Simulation summary

Compound	Space group	Case	Functional	Remark	Result	experiment
InSb₃Te₆	R3m, No. 160	I-for-Te substitution (I_Te) (site 2 of 6), 1 in 24	r²SCAN+D3(BJ)	doubtful	DOS near EF (about ±0.4 eV) 0.175 states/eV per atom	-
TiCoNiAl	P4mm	W substituting for Ti, 12.5% W	DFT-PBE	-	DOS near EF (about ±0.4 eV) 0.856 states/eV per atom	-
fluorite-type CoSi2	Fm-3m	-	DFT-PBE	-	DOS near EF (about ±0.4 eV) 0.361 states/eV per atom	-
MnP-type platinum silicide	-	-	DFT-r2SCAN	-	DOS near EF (about ±0.4 eV) 0.217 states/eV per atom	-
NbMo₃S₄Se₄	Pm, No. 6	Sb-for-Se substitution (Sb_Se) (site 1 of 4), 12.5% Sb	r²SCAN+D3(BJ)	-	DOS near EF (about ±0.4 eV) 0.253 states/eV per atom	-
TiTa3Nb2N6	Pm	neutral Ta vacancy (site 3 of 3), 24-atom cell	DFT-PBEsol	doubtful: the average over energy may be far from the value at the Fermi level itself, and can even change the other way	DOS near EF (about ±0.4 eV) 0.279 states/eV per atom	-
face-centered cubic iridium	-	substitutional Ru impurity (Ru_Ir), 1 in 27	DFT-PBE	-	DOS near EF (about ±0.4 eV) 0.916 states/eV per atom	-
fcc cobalt	-	-	DFT-PBE	-	DOS near EF (about ±0.4 eV) 1.107 states/eV per atom; spin polarisation in the vicinity of the Fermi level -71.19 %; largest on-site spin moment 1.742 μ_B	Co (cubic close-packed (fcc), nanocrystalline, Fm-3m): ordered moment = 1.8 μB (film, 21.6 nm, for Co, 300 K, SQUID magnetometry)
HfNbO₄	P4̄m2, No. 115	In-for-Hf substitution (In_Hf), 1 in 4	DFT-PBE	-	DOS near EF (about ±0.4 eV) 0.373 states/eV per atom	-
PdAsSe	P2₁3, No. 198	-	DFT-r2SCAN	-	DOS near EF (about ±0.4 eV) 0.427 states/eV per atom	-
α-nickel monosulfide(112̄0) surface	P6₃/mmc, No. 194	5.1 Å film	DFT-PBE	-	DOS near EF (about ±0.4 eV) 0.838 states/eV per atom	-
RuCuAl₃	I4mm, No. 107	Pb-for-Al substitution (Pb_Al) (next to 2 Al, 4 Cu and 4 Ru), 1 in 15	DFT-PBE	doubtful	DOS near EF (about ±0.4 eV) 0.354 states/eV per atom	-
Nb₄CN	P2₁/m, No. 11	-	DFT-PBEsol	-	DOS near EF (about ±0.4 eV) 0.435 states/eV per atom	-
Si4CGe3	Amm2	-	BLYP	-	DOS near EF (about ±0.4 eV) 0.127 states/eV per atom	-
Ag₄In	P6̄m2, No. 187	-	DFT-PBEsol	-	DOS near EF (about ±0.4 eV) 0.256 states/eV per atom	-
MoGeSi	Cmcm, No. 63	W-for-Mo substitution (W_Mo), 12.5% W	DFT-PBE	-	DOS near EF (about ±0.4 eV) 0.196 states/eV per atom	-
Pt₆Ta₂Si	P6̄, No. 174	-	DFT-r2SCAN	-	DOS near EF (about ±0.4 eV) 0.518 states/eV per atom	-
TiAlO₃	R3̄, No. 148	Sn-for-Ti substitution (Sn_Ti), 1 in 8	DFT-r2SCAN	-	DOS near EF (about ±0.4 eV) 0.133 states/eV per atom; spin polarisation in the vicinity of the Fermi level 98.60 %; net spin magnetic moment per cell 8 μ_B; largest on-site spin moment 0.795 μ_B	-
TaMoS4	-	sheet	DFT-r2SCAN	-	DOS near EF (about ±0.4 eV) 0.424 states/eV per atom	-
Pt3TeSe5	P3m1	Sb substituting for Se (site 3 of 5), 1 in 20	PBE+D3(BJ)	-	DOS near EF (about ±0.4 eV) 0.312 states/eV per atom	-
PtCu₃	Pm3̄m, No. 221	-	WC	-	DOS near EF (about ±0.4 eV) 0.433 states/eV per atom	-
Y₂PCl₃	P4/mmm, No. 123	neutral P vacancy (V_P), 24-atom cell	DFT-PBEsol	doubtful	DOS near EF (about ±0.4 eV) 0.210 states/eV per atom	-
ordered Ti₂Ta₀.₅Nb₀.₅Ru₃	Amm2, No. 38	-	MS2	doubtful	DOS near EF (about ±0.4 eV) 0.515 states/eV per atom	-
Cu	Fm-3m	Mn substituting for Cu, 1 in 27	DFT-PBE	-	DOS near EF (about ±0.4 eV) 0.334 states/eV per atom; spin polarisation in the vicinity of the Fermi level -15.89 %; net spin magnetic moment per cell 3.632 μ_B; largest on-site spin moment 3.471 μ_B	-
WNb₃S₇Se	P3m1, No. 156	neutral S vacancy (V_S) (site 3 of 7), 36-atom cell	PBE+D3(BJ)	doubtful	DOS near EF (about ±0.4 eV) 0.483 states/eV per atom	-
Ca₂AuAgSb₄	P4̄m2, No. 115	neutral Ca-on-Sb antisite (Ca_Sb) (site 1 of 3), 32-atom cell	DFT-r2SCAN	-	DOS near EF (about ±0.4 eV) 0.452 states/eV per atom	-
Co9Cu5	P3m1	Fe substituting for Co (site 9 of 9), 11.1% Fe	DFT-PBE	-	DOS near EF (about ±0.4 eV) 0.843 states/eV per atom; spin polarisation in the vicinity of the Fermi level -51.51 %; net spin magnetic moment per cell 14.92 μ_B; largest on-site spin moment 2.291 μ_B	-
RhNiAs	P4/nmm, No. 129	neutral As-on-Rh antisite (As_Rh), 24-atom cell	LAK	-	DOS near EF (about ±0.4 eV) 0.348 states/eV per atom	-
Si₃CGe₂	P3m1, No. 156	neutral Si vacancy (V_Si) (next to 4 Ge), 24-atom cell	DFT (LDA)	-	DOS near EF (about ±0.4 eV) 0.234 states/eV per atom	-
Ti3Co3GeSi2	P-62m	-	DFT-r2SCAN	-	DOS near EF (about ±0.4 eV) 0.624 states/eV per atom	-
ThRhGa	P31m	neutral Th-on-Rh antisite (next to 6 Ga and 3 Th), 27-atom cell	r²SCAN+SOC	-	DOS near EF (about ±0.4 eV) 0.590 states/eV per atom	-
TaWMoP3	P3m1	neutral P vacancy (next to 3 Mo and 3 Ta), 24-atom cell	DFT-PBE	-	DOS near EF (about ±0.4 eV) 0.499 states/eV per atom	-